Compound; Space group; System; measured; Theory; Remark; Result
Pd3Fe; P63/mmc; -; -; EAM (force field); without LO-TO splitting; top optical phonon 224 cm⁻¹
InF3; R-3c; -; band gap 8.2 eV; GW (G₀W₀@PBEsol); -; theoretical band gap 7.57 eV
Mn2AgSnSe4; I-42m; -; -; LDA; -; "density of states within about 0.2 eV of the Fermi level 0.569 states/eV per atom; largest spin moment on one atom 4.296 μB"
oxammite (C2H10N2O5); -; -; a = 8.035, b = 10.309, c = 3.795 Å (diffraction, on the paper's own axes); r2SCAN+D3(BJ); -; "lattice constant a 7.960 Å; lattice constant b 10.29 Å; density 1.580 g/cm³; mean distance to the nearest neighbour 1.097 Å; shortest distance from C to its first shell of neighbours 1.255 Å; longest distance from C to its first shell of neighbours 1.257 Å"
C10F8; P21/c; at 0.5 gigapascals; -; GLLB-SC; -; theoretical smallest direct gap 4.428 eV
RbCrS2O8; P-3; -; -; PBEsol+U+SOC; -; "largest spin moment on one atom 2.929 μB; largest orbital moment on one atom, in size 0.038 μB"
FeCoNi6; P4/mmm; -; -; r2SCAN; -; "longitudinal speed of sound in a polycrystal 6.239 km/s; transverse speed of sound in a polycrystal 3.364 km/s; elastic Debye temperature 506.4 K"
Rh5Cu3; Cmmm; -; -; PBEsol; -; elastic Debye temperature 407.3 K
Sn5S6Te4; P3m1; (0001)-plane biaxial strain: -1.6%; -; rev-vdW-DF2; doubtful; energy relative to the unstrained cell 4.292 meV/atom
Zn6Sn; R-3m; constrained to the Ag6Sn lattice; -; MS0; -; theoretical band gap 0.00 eV
VTi3S4Te4; P3m1; constrained to the VSn3S4Te4 lattice; -; HSE06; -; theoretical band gap 0.00 eV
CaCrNiAs2; I-4m2; spins parallel; -; LDA; -; net moment 0.21 μB per atom
RuIrNi3Al5; P4mm; (001)-plane biaxial strain: +3%; -; r2SCAN; doubtful; energy relative to the unstrained cell 14.67 meV/atom
Sc2CrNi9; P4/mmm; -; -; PET-OMat-S (machine-learned potential); -; bulk modulus 157 GPa
K2HfTaO6; I4/mmm; -; -; r2SCAN; -; density of states within about 0.4 eV of the Fermi level 0.470 states/eV per atom
MnRhPt6; I4/mmm; -; -; PBEsol; -; "lattice constant a 5.495 Å; lattice constant c 7.742 Å; density 18.87 g/cm³; mean distance to the nearest neighbour 2.742 Å"
Ga2AlPAs2; Imm2; -; -; rSCAN; -; hole mass (harmonic mean over directions) 0.204 m_e
Sc2Sb2Se3Te3; Imm2; -; -; PBEsol; -; energy of formation -0.60 eV per atom
LuCuP2Se6; P-31c; -; -; rev-vdW-DF2; -; volume 23.9 Å³ per atom
ScAsS4; I-4; -; -; r2SCAN; -; volume 26.1 Å³ per atom
W2IrPtNi2; P4mm; -; -; r2SCAN; -; volume 13.7 Å³ per atom
Rh10HfGe5; Pm; -; -; r2SCAN; -; "density 11.36 g/cm³; mean distance to the nearest neighbour 2.472 Å; lattice constant a 5.488 Å; lattice constant b 4.016 Å; lattice constant c 10.44 Å; β of the conventional cell 93.55 °"
MgHg2Zn3Te6; Cm; -; -; PBEsol; -; hole mass (harmonic mean over directions) 0.128 m_e
Lu6WO12; R-3; -; -; HSE12; -; theoretical smallest direct gap 4.995 eV
ZrMnPd6; P4/mmm; -; -; r2SCAN; -; bulk modulus 172 GPa
AgCu7; R-3m; -; -; EAM (force field); -; lowest optical phonon at the zone centre (negative if imaginary) 31.04 cm⁻¹
CoPt; P-3m1; +1% (0001) biaxial strain, out-of-plane dimension fixed; unstrained CoPt (phase not stated): band gap 0 eV (metallic, no gap); LAK; -; theoretical band gap 0.00 eV
CdPbTe2; P4/mmm; -; -; r2SCAN; -; "density of states within about 0.2 eV of the Fermi level 0.221 states/eV per atom; mean Fermi velocity 4.792 10⁵ m/s; shear modulus (Hill average) 23.08 GPa; Young's modulus (Hill average) 59.24 GPa; elastic constant C11 75.89 GPa; elastic constant C12 42.43 GPa"
Nb2MoWSe8; Pm; +1% biaxial strain in the (001) plane; -; rev-vdW-DF2; -; volume 21.3 Å³ per atom
Y2O2Te; I4/mmm; (110)-plane biaxial strain: +1%; -; vdW-DF-cx; doubtful; mean electron mass 1.93 electron masses
In5SbAlP7; R3m; -; -; r2SCAN; doubtful: the gap is so narrow that the bands may be crossed or inverted; theoretical smallest direct gap 0.693 eV
Sc3IrCu2Al3; P-62m; -; -; PBEsol; -; density of states within about 0.2 eV of the Fermi level 0.946 states/eV per atom